Calculated properties

| Crystal | Space group | Case | Method | Remark | Result | observed |
|---|---|---|---|---|---|---|
| trigonal CaZn2P2 (calcium zinc phosphide) | P-3m1, #164 | -1.5% isotropic strain within the (11-20) plane | PET-OMAD-S+D3(BJ) (machine-learned potential) | - | volume per atom 17.3 Å3/atom | unstrained CaZn2P2 (P-3m1): volume = 19.31 Å³/atom (diffraction) |
| Hf4C3N | R-3m | -0.5% biaxial strain in the (0001) plane | PBE | - | out-of-plane strain normal to (0001) 0.255 % | - |
| CoNi5O6 | P-3m1 | +2.4% biaxial strain in the (0001) plane, other dimensions held | PET-OMat-S (machine-learned potential) | - | ΔE vs. the undeformed cell 13.83 meV per atom; average in-plane stress (tensile positive) 9.319 GPa | - |
| rhombohedral intermetallic Li4PdCdIn2 | R3m, #160 | - | PBE | - | calculated bandgap energy 0.00 eV | - |
| InGaN2 | P3m1 | +0.75% biaxial strain in the (0001) plane | LDA | - | volume per atom 13.2 Å3/atom | - |
| orthorhombic LaPb2TaO6 (lanthanum lead tantalum oxide) | Amm2, #38 | - | SevenNet-l3i5 (machine-learned potential) | without LO-TO splitting | top zone-centre optical mode 806 1/cm | - |
| monoclinic intermetallic FeCoNi2 | Cm, #8 | +3% isotropic strain within the (001) plane | MACE-MPA-0 (machine-learned potential) | - | volume per atom 11.5 Å3/atom | - |
| monoclinic LiCo2GaO4 (lithium cobalt gallium oxide) | C2/m, #12 | +1% isotropic strain within the (001) plane | PBEsol | - | largest Li–ligand distance in the first coordination shell 2.023 Å; out-of-plane strain normal to (001) -0.741 % | - |
| WN | P63mc | - | PBE+SOC | - | density of states N(E) averaged over approximately E_F ± 0.2 eV 0.690 states/eV per atom; mean magnitude of the group velocity on the Fermi surface 3.645 10⁵ m/s | - |
| Co2AgAl2 | R-3m | - | PET-OMat-S (machine-learned potential) | - | frequency of the lowest Γ-point optical mode (negative values denote imaginary frequencies) 52.68 1/cm | - |
| tetragonal CaMnF4 (calcium manganese fluoride) | I4/mcm, #140 | - | PBEsol | - | volume per atom 12.6 Å3/atom | - |
| monoclinic Hf3NbTi2C6 (hafnium niobium titanium carbide) | C2/m, #12 | - | PET-MAD-S 1.6 (machine-learned potential) | - | frequency of the lowest Γ-point optical mode (negative values denote imaginary frequencies) 111.0 1/cm | - |
| orthorhombic YIn2N3 (yttrium indium nitride) | Immm, #71 | in the YSc2N3 lattice | PBE | - | bulk modulus 218 GPa | - |
| Sr3ZrTiRuO9 | P3m1 | -1.6% uniaxial strain along [0001] | HSE06 | doubtful: the run may have ended in a false, metastable or unconverged electronic or spin state | calculated bandgap energy 0.00 eV | - |
| monoclinic In3BSb4 | Pm, #6 | - | PET-OMat-S (machine-learned potential) | - | volume per atom 31.2 Å3/atom | - |
| Al3PAs2 | P3m1 | - | GFN1-xTB (tight binding) | - | frequency of the lowest Γ-point optical mode (negative values denote imaginary frequencies) 45.71 1/cm | - |
| tetragonal PtSe (platinum selenide) | P4_2/mmc, #131 | in the PtS lattice | r2SCAN | - | average nearest-neighbour interatomic distance 2.321 Å; ⟨d_NN⟩ (Se site, 4-fold coordination) 2.321 Å | - |
| VOCl | - | sheet, +1% biaxial strain in its plane | r2SCAN+rVV10 | - | highest spin moment of any atom 1.877 μB | - |
| rhombohedral AlBNSb | R3m, #160 | - | PET-OMat-S (machine-learned potential) | - | Voigt–Reuss–Hill shear modulus 61.09 GPa; aggregate Young's modulus Y (VRH) 153.5 GPa; C11 217.0 GPa; C12 55.78 GPa; C13 39.38 GPa; C33 243.5 GPa | - |
| cubic CrMn2Si (chromium manganese silicide) | Fm-3m, #225 | - | PET-OMat-S (machine-learned potential) | - | formation enthalpy -0.36 eV per atom | - |
| rhombohedral yttrium oxide | R-3c, #167 | in the In2O3 lattice | PBEsol | - | average nearest-neighbour interatomic distance 2.129 Å; ⟨d_NN⟩ (Y site, 6-fold coordination) 2.193 Å | - |
| Ba4BiSb | I4mm | -1.6% biaxial strain in the (001) plane | PBE | - | volume per atom 44.3 Å3/atom | - |
| tetragonal ZrHfN2 (zirconium hafnium nitride) | P4/mmm, #123 | - | LDA | - | calculated bandgap energy 0.00 eV | - |
| fluorite-type CoSi2 | Fm-3m | at 6 GPa | r2SCAN | without LO-TO splitting | top zone-centre optical mode 368 1/cm | - |